[PET-OMAD-S (machine-learned potential)] tantalum niobium silicide (TaNbSi₂) (No. 166): shear modulus (Hill average) = 51.83 GPa, Young's modulus (Hill average) = 140.4 GPa, elastic constant C11 = 230.9 GPa, elastic constant C12 = 105.3 GPa, elastic constant C13 = 145.8 GPa, elastic constant C33 = 186.9 GPa
[HSEsol] hafnium tungsten oxide (HfWO₅) (No. 9), same cell size and shape as TiWO₅: calculated band gap = 3.21 eV
[optB88-vdW] iridium nickel germanide (IrNiGe) (No. 31): calculated band gap = 0.00 eV
[DFT-PBE] Al3PAs2 (P3m1): volume = 22.6 Å³/atom
[DFT-PBE] hafnium zirconium silicide (HfZrSi₂) (No. 26), ε_biax = +1.6% in the (010) plane: density of states within about 0.2 eV of the Fermi level = 0.254 states/eV per atom, energy relative to the unstrained cell = 8.091 meV/atom, mean in-plane stress, positive in tension = 4.547 GPa
[PET-MAD-S 1.6 (machine-learned potential)] Mg2Pb2As3P (R3m): formation energy = -0.23 eV/atom
[DFT-PBEsol] indium scandium manganese oxide (InScMn₂O₆) (No. 164): net magnetic moment = 0.74 μB/atom
[PET-OMat-S+D3(BJ) (machine-learned potential)] SnHgSe2 (Cm): bulk modulus = 25 GPa
[DFT-r2SCAN] hafnium niobium nitride (HfNb₆N₇) (No. 166): density of states within about 0.4 eV of the Fermi level = 0.433 states/eV per atom
[DFT-PBE] bct Sn (I4/mmm), started as Immm: volume = 27.7 Å³/atom; vs expt.: volume = 29.51 Å³/atom (diffraction)
[MACE-MPA-0 (machine-learned potential)] Hg₂SeTe (No. 115): volume = 34.1 Å³/atom
[DFT-PBEsol] cadmium mercury zinc telluride (CdHgZnTe₃) (No. 44) (remark: doubtful: the gap is so narrow that the bands may be inverted): hole mass (harmonic mean over directions) = 0.070 m_e
[DFT (LDA)] LiBe₂SiGe (No. 129), ε_biax = -1% in the (001) plane: energy relative to the unstrained cell = 1.642 meV/atom, mean in-plane stress, positive in tension = -1.916 GPa
[DFT (LDA)] ZrNi4Zn (F-43m), -0.8% uniaxial strain along [001]: density of states within about 0.2 eV of the Fermi level = 0.578 states/eV per atom, energy relative to the unstrained cell = 0.457 meV/atom, uniaxial stress, positive in tension = -1.638 GPa
[SevenNet-l3i5 (machine-learned potential)] gadolinium gallium aluminum oxide (GdGa₂AlO₆) (No. 8): volume = 12.3 Å³/atom
[rev-vdW-DF2] WMoTe4 (P-6m2), +3% biaxial strain in the (0001) plane: volume = 26.6 Å³/atom
[MACE-MPA-0 (machine-learned potential)] Ga₃N₂P (No. 186): volume = 14.4 Å³/atom
[DFT-PBEsol] cubic ScN: bulk modulus = 215 GPa; vs expt.: bulk modulus = 221 GPa (powder, synchrotron XRD in a diamond anvil cell to 53.9 GPa)
[PBE+U] bracewellite (HCrO₂): net magnetic moment = 0.75 μB/atom
[GW (G0W0 from PBEsol)] silver scandium oxide (AgScO₂) (No. 141): calculated smallest direct gap = 2.962 eV
[PBEsol+U] ferroelectric LiTaO3 (R3c): calculated band gap = 3.71 eV; vs expt.: band gap = 4.71 eV (UV absorption edge)
[DFT (LDA)] MnGaSe2Br (P2/m) (remark: not the ground state): density of states within about 0.2 eV of the Fermi level = 0.311 states/eV per atom, spin polarisation near the Fermi level = 17.57 %, largest spin moment on one atom = 4.199 μB
[DFT-PBEsol] palladium ruthenium platinum silicide (Pd₃Ru₂PtSi₃) (No. 38): volume = 13.9 Å³/atom
[DFT-PBEsol] scandium gallium nitride (Sc₃GaN₄) (No. 221): density = 4.979 g/cm³, mean distance to the nearest neighbour = 2.215 Å, lattice constant a = 4.430 Å, mean distance from the Sc site to its 6 nearest neighbours = 2.215 Å
[DFT (LDA)] Cd₄TeS₃ (No. 215), [111] axis strained by +2.4%, remaining dimensions unchanged: calculated smallest direct gap = 0.437 eV
[DFT-PBEsol] MnFe2Pt4Ni5 (P4mm), -3% uniaxial strain along [001]: mean transverse strain = 1.130 %
[PET-OMAD-S (machine-learned potential)] potassium cadmium chloride (KCdCl₃) (No. 221): volume = 27.4 Å³/atom
[DFT-PBEsol] Zn2GaAl3O8 (R-3m), on the lattice of Zn2InAl3O8: mean electron effective mass = 0.29 m_e
[PBE+D3(BJ)] CuLaC₂O₆ (No. 148) (remark: doubtful: it includes the strain energy of another functional's geometry): formation energy = -1.76 eV/atom
[rev-vdW-DF2] 1T-TiSe₂, +2% biaxial strain in (0001), no Poisson relaxation: lowest optical phonon at the zone centre (negative if imaginary) = 136.1 cm⁻¹
[rVV10] tungsten molybdenum oxide (WMoO₆) (No. 6), [010] axis strained uniaxially by -2.4%: lattice constant a = 3.902 Å, lattice constant b = 3.656 Å, lattice constant c = 7.417 Å, density = 6.054 g/cm³, mean distance to the nearest neighbour = 1.783 Å, shortest distance from Mo to its first shell of neighbours = 1.686 Å
[DFT-PBE] TiNbCo4 (F-43m) (remark: doubtful: it includes the strain energy of another functional's geometry): formation energy = -0.18 eV/atom